Computed values

Crystal & Symmetry & Case & experiment & Theory & Remark & Result \\
\hline
hexagonal CuGeTa & P6$_{3}$/mmc, No. 194 & - & - & LAK & - & D(E) averaged from about 0.2 eV below to about 0.2 eV above E$_{F}$ 0.644 states/eV per atom \\
10H-carborundum & P3m1, No. 156 & +1% uniaxial strain along [0001], other dimensions held & unstrained SiC (phase not stated): refractive index = 2.7 (at 488 nm, 298 K) & HSE06+BSE & - & BSE refractive index at 589 nm 2.646 \\
monoclinic CdMg$_{2}$SnTe$_{4}$ & P2/m, No. 10 & - & - & r2SCAN & - & ΔH$_{f}$ -0.64 eV/atom \\
cubic CoMn$_{2}$Sn & F$\bar{4}$3m, No. 216 & +2% biaxial strain in the (111) plane & - & MS-PBEl & doubtful: the run may have ended in a false, metastable or unconverged electronic or spin state & electron spin polarization in an energy window around E$_{F}$ -25.26 %; maximum atom-resolved spin moment 3.754 Bohr magnetons \\
cupric molybdate-III & - & -4.5% biaxial strain in the (010) plane, other dimensions held & - & PBEsol & not the ground state; doubtful: two programs disagree under PBEsol & net magnetic moment μ 0.00 Bohr magnetons per atom \\
chalcopyrite zinc germanium diphosphide & I$\bar{4}$2d, No. 122 & +3.38% shear strain between [100] and [001] & unstrained ZnGeP2 (I-42d): refractive index = 3.14 (at 2300 nm); unstrained ZnGeP2 (chalcopyrite, I-42d): electronic permittivity = 10.07 & r2SCAN & - & lowest q = 0 optical phonon frequency ν$_{opt}$ (minus sign if imaginary) 101.2 cm-1; average high-frequency dielectric constant 10.61; orientationally averaged refractive index in the long-wavelength limit 3.257 \\
rhombohedral Pb$_{3}$Se$_{3}$SnTe & R3m, No. 160 & - & - & MACE-MPA-0 (machine-learned potential) & - & lowest q = 0 optical phonon frequency ν$_{opt}$ (minus sign if imaginary) 34.88 cm-1 \\
orthorhombic Ni$_{2}$Sn & Pmmn, No. 59 & - & - & HSE06 & doubtful: it includes the strain energy of another functional's geometry & ΔH$_{f}$ -0.11 eV/atom \\
orthorhombic cadmium diphosphide & - & - & volume = 23.07 Å³/atom (diffraction) & PET-OMAD-S (machine-learned potential) & - & average volume per atom 22.8 Å3/atom \\
Ba2SnF8 & C2/m & - & - & PBEsol & - & static ε$_{r}$ 7.0 \\
rhombohedral Al$_{4}$As$_{2}$PSb & R3m, No. 160 & +3% uniaxial strain along [0001] & - & PBEsol & - & theoretical band-gap energy 0.23 eV \\
α-molybdenum monoboride & - & +1.5% shear strain between [110] and [001] & - & r2SCAN & - & mean NN distance 2.080 Å; d$_{min}$(B–first shell) 1.857 Å; maximum first-shell bond length around boron 1.880 Å \\
orthorhombic Cu$_{4}$GaLu & Cmmm, No. 65 & - & - & LDA (VWN) & - & D(E) averaged from about 0.2 eV below to about 0.2 eV above E$_{F}$ 0.456 states/eV per atom \\
cubic Co$_{4}$NbNi & F$\bar{4}$3m, No. 216 & - & - & PBEsol & - & average volume per atom 11.5 Å3/atom \\
orthorhombic BeKN & Cmce, No. 64 & - & - & PBEsol & - & shear modulus (VRH average) 46.16 GPa; Hill-averaged Young's modulus 108.2 GPa; VRH Poisson's ratio 0.172; polycrystalline P-wave velocity 6.766 km s⁻¹; transverse sound velocity v$_{t}$ of the polycrystalline aggregate 4.258 km s⁻¹ \\
AgPdN2 & P6_3/mmc & - & - & r2SCAN+rVV10 & - & D(E) averaged from about 0.2 eV below to about 0.2 eV above E$_{F}$ 0.819 states/eV per atom \\
rhombohedral MgScSe$_{2}$ & R$\bar{3}$m, No. 166 & - & - & HISS & - & theoretical band-gap energy 0.00 eV \\
ScY3Ag2 & P4/mmm & - & - & rSCAN & - & average volume per atom 25.5 Å3/atom \\
alpha-quartz germanium(IV) oxide & - & - & - & WC & - & lowest q = 0 optical phonon frequency ν$_{opt}$ (minus sign if imaginary) 117.0 cm-1 \\
rhombohedral Ca$_{3}$S$_{8}$SnSr$_{3}$ & R$\bar{3}$m, No. 166 & - & - & r2SCAN+D3(BJ)-ATM & without LO-TO splitting & maximum zone-center phonon frequency (no LO-TO splitting) 279 cm-1 \\
stannite-type CZGeS & - & - & a = 5.342, c = 10.513 Å (stannite, 300 K), density = 4.354 g/cm³ (stannite, 300 K, X-ray) & HSE06 & - & lattice constant a 5.308 Å; lattice parameter c 10.73 Å; mass density 4.321 g cm⁻³; mean NN distance 2.275 Å; average bond length from Cu to its 4 closest atoms 2.310 Å \\
Hf2Ge & I4/mcm & +3% shear strain between [001] and [110] & - & HSE06 & without LO-TO splitting & maximum zone-center phonon frequency (no LO-TO splitting) 252 cm-1 \\
Nb3Si2 & P4/mbm & - & - & r2SCAN & - & ΔH$_{f}$ -0.71 eV/atom \\
TaWNiCu & Pmmm & - & - & HSE12 & - & theoretical band-gap energy 0.00 eV \\
rhombohedral CGe$_{3}$Si$_{3}$Ta & R3m, No. 160 & - & - & MACE-MPA-0 (machine-learned potential) & - & lowest q = 0 optical phonon frequency ν$_{opt}$ (minus sign if imaginary) 45.48 cm-1 \\
monoclinic GaInPoSe$_{2}$ & Cc, No. 9 & - & - & PET-MAD-S 1.6+D3(BJ) (machine-learned potential) & - & average volume per atom 31.1 Å3/atom \\
SrBaNI & P-6m2 & - & - & TASK & doubtful & reciprocal of the direction-averaged inverse hole effective mass 3.624 m₀ \\
hexagonal Ga$_{2}$LaNi$_{4}$Zr & P$\bar{6}$m2, No. 187 & - & - & r2SCAN & - & D(E) averaged from about 0.2 eV below to about 0.2 eV above E$_{F}$ 0.708 states/eV per atom \\
HfSb2 & I4/mcm & - & - & PBEsol & - & elastic tensor component C$_{33}$ 143.5 GPa; elastic tensor component C$_{44}$ 53.42 GPa; direction-averaged Drude plasma frequency 1.669 eV; basal-plane Drude plasma energy ħω_p 1.621 eV; (ρλ)_avg over directions 69.94 10⁻¹⁶ Ω m²; resistivity–mean free path product in the basal plane 73.83 10⁻¹⁶ Ω m² \\
VNb5N3 & Cm & - & - & LDA & - & D(E) averaged from about 0.2 eV below to about 0.2 eV above E$_{F}$ 0.455 states/eV per atom \\
orthorhombic AgAu$_{5}$ & Cmmm, No. 65 & +1% uniaxial strain along [010] & - & EAM (force field) & - & lowest q = 0 optical phonon frequency ν$_{opt}$ (minus sign if imaginary) 69.50 cm-1 \\
trigonal AsGa$_{3}$P$_{2}$ & P3m1, No. 156 & +3% biaxial strain in the (0001) plane & - & PBEsol+D3(BJ) & - & total energy per atom referenced to zero strain 20.92 meV atom⁻¹; mean in-plane normal stress in the tension-positive convention 5.125 GPa \\